DFT results

Task: estimate the r2SCAN+rVV10 with independent particles and HSE06's gap result for Al2SrTe4 [I422].
Answer: ε_∞ (IPA) 6.77, polarization anisotropy of the absorption onset 0.01 eV, theoretical maximum solar cell efficiency for a film 500 nm thick 3.2 % and α(589 nm) 0.00 per μm

Task: estimate the r²SCAN result for Ga3LiMg2 [Cmmm].
Answer: E_f -0.2 eV atom⁻¹

Task: estimate the r²SCAN result for ClMoNa3O4 [P-43m].
Answer: E_f -2.1 eV atom⁻¹

Q: What does HSE give for Ga3AsP2 [I-4m2]?
A: The calculated bandgap energy is 2.1 eV.

Task: estimate the r²SCAN result for BaLi6Pd [Immm].
Answer: highest zone-centre vibrational wavenumber excluding the longitudinal-optical (LO) shift 357 1/cm and frequency of the lowest-lying optical mode -28 1/cm

Q: What does r²SCAN give for F3GaMg [R3m]?
A: The mean atomic volume is 13 Å³ per atom.

Q: What does r2SCAN+rVV10 give for ZnBe2I4Br2 [P42/m]?
A: The D_calc is 4.32 g/cm^3, the energy relative to competing phases is 8 meV atom⁻¹ and the cohesive energy per atom is 2.84 eV atom⁻¹.

Q: What does r2SCAN+rVV10 give for NaLuCl4 [I-42m]?
A: The D_calc is 3.48 g/cm^3 and the cohesive energy per atom is 4.12 eV atom⁻¹.

Task: estimate the r²SCAN result for CRu3Ta [Pm-3m].
Answer: D_calc 12.60 g/cm^3, energy relative to competing phases 205 meV atom⁻¹ and DOS at the Fermi level 0.64 per eV per atom

Q: What does r²SCAN give for KLi2NbS4 [I-42m]?
A: The D_calc is 2.39 g/cm^3, the energy relative to competing phases is 21 meV atom⁻¹ and the cohesive energy per atom is 4.15 eV atom⁻¹.

Task: estimate the r²SCAN result for Ac2Ba5Nb16O40 [P2/m] (nonmagnetic calculation).
Answer: D_calc 6.25 g/cm^3, cohesive energy per atom 6.72 eV atom⁻¹ and DOS at the Fermi level 0.147 per eV per atom

Task: estimate the r2SCAN, from the optical spectrum result for Ca3PbSn2 [Cmcm].
Answer: plasma frequency of the conduction electrons 2.99 eV

Q: What does r²SCAN give for Li2HF [R-3m]?
A: The D_calc is 1.75 g/cm^3, the energy relative to competing phases is 16 meV atom⁻¹ and the cohesive energy per atom is 3.40 eV atom⁻¹.

Task: estimate the PBEsol, for the best-conducting or the mean polarisation result for BaInSn4 [P6/mmm] (wavelength: 800, thickness: 10).
Answer: lowest plasmon energy (best-conducting or mean polarization) 11.54 eV

Task: estimate the HSE result for Sr2GeSe4 [Ama2].
Answer: calculated bandgap energy 2.8 eV
When Sr2GeSe4 (Ama2) is measured, the band gap is 2.0 eV (optical).

Task: estimate the DFT-LDA result for AsSTh [P4/nmm].
Answer: net magnetization 0.0 μB per atom

Task: estimate the r²SCAN result for Pb2BrF3 [C2/m].
Answer: D_calc 7.44 g/cm^3, energy relative to competing phases 16 meV atom⁻¹ and cohesive energy per atom 3.80 eV atom⁻¹

Task: estimate the r²SCAN result for Cd3Pd [I4/mmm].
Answer: net magnetization 0.0 μB per atom

Task: estimate the r2SCAN+rVV10, from the optical spectrum result for BaPtSb2 [Cmcm].
Answer: plasma frequency of the conduction electrons 3.85 eV

Task: estimate the r2SCAN+rVV10 result for Cl5CuLi4 [C2/c] (remark: or more).
Answer: largest principal effective mass of holes 50 m_0

Task: estimate the r2SCAN, Reuss's bound at 300 K result for TmNiSn [Pnma].
Answer: bulk modulus in the Reuss approximation at room temperature from the r2SCAN meta-GGA 97.2 GPa

Task: estimate the r2SCAN+rVV10 result for Ag2BiF6Na [Fm-3m].
Answer: net magnetization 0.0 μB per atom

Task: estimate the r²SCAN result for K2LuScS4 [P2/m].
Answer: electronic dielectric permittivity ε_el (r2SCAN meta-GGA) 4.81

Q: What does rev-vdW-DF2 give for In2Mg2Te5 [P-3m1]?
A: The D_calc is 5.17 g/cm^3 and the energy relative to competing phases is 20 meV atom⁻¹.